DFT results

In the lab, unstrained Si3N4 (P63/m) shows a volume of 10.39 Å³/atom (150 K, diffraction). r2SCAN gives β-Si3N4 (P6_3/m, no. 176) (under uniaxial strain of -0.75% in the [11-20] direction) an atomic volume of 10.4 Å^3/atom. PBEsol predicts that hexagonal Sr2Cu2PAs (P-6m2, no. 187) has a bulk modulus of 69 GPa. PET-OMat-S (machine-learned potential) predicts that hexagonal V2CPb (P6_3/mmc, no. 194) (constrained to the V2CSn lattice) has a lowest zone-center optical phonon frequency (negative if imaginary) of 54.90 cm^-1. LAK gives tetragonal Pd2PtAl (P4/mmm, no. 123) an electronic DOS in a window of about ±0.2 eV centered on the Fermi energy of 0.440 states/eV per atom and an average Fermi velocity of 7.262 10⁵ m/s. r2SCAN predicts that Ni4N (Pm-3m) (+1.2% biaxial strain in the (001) plane) (remark: without LO-TO splitting) has a top zone-centre optical mode of 639 cm^-1. r2SCAN predicts that orthorhombic Hf2SnGeO8 (C222, no. 21) (remark: without LO-TO splitting) has a top zone-centre optical mode of 837 cm^-1. MS2 gives cubic Zr3Pt (Pm-3n, no. 223) (remark: doubtful: the average over energy may be far from the value at the Fermi level itself, and can even change the other way) an electronic DOS in a window of about ±0.2 eV centered on the Fermi energy of 1.121 states/eV per atom. rVV10 gives trigonal Ti3Sn2S5Se5 (P3m1, no. 156) (pressure: 6 GPa) (remark: without LO-TO splitting) a top zone-centre optical mode of 351 cm^-1.